Simulation summary

SCAN0 predicts that Ba3MnGe2O8 (space group P-3m1, no. 164) has a calculated max. energy gap near EF of 5.334 eV, a calculated E_LUMO − E_HOMO of 5.334 eV and a highest spin magnetic moment among all atomic sites of 4.607 μB.
HSE06 hybrid DFT gives a neutral vacant S site (5-fold site) in bismuth sulphide (space group P-1, no. 2) (cell size N_atoms = 30) a calculated max. energy gap near EF of 0.655 eV and a calculated E_LUMO − E_HOMO of 0.655 eV. When undoped Bi2S3 (Pnma) is measured, the band gap is 1.3 eV (298 K).
DFT (PBEsol) predicts that Ru on the Mg site (site 1 of 2) in beta-magnesium molybdate (1 out of 4) has a calculated max. energy gap near EF of 1.928 eV and a calculated E_LUMO − E_HOMO of 1.009 eV. Experiment gives undoped MgMoO4 (C2/m) a band gap of 4.97 eV (single crystal, optical absorption edge).
DD-r2SCANH gives Pb on the Al site in ZnAlSiN3 (space group P1, no. 1) (1 out of 6) a calculated max. energy gap near EF of 1.783 eV, a calculated E_LUMO − E_HOMO of 1.628 eV, a total spin magnetic moment of the cell of 1 μB and a highest spin magnetic moment among all atomic sites of 0.191 μB.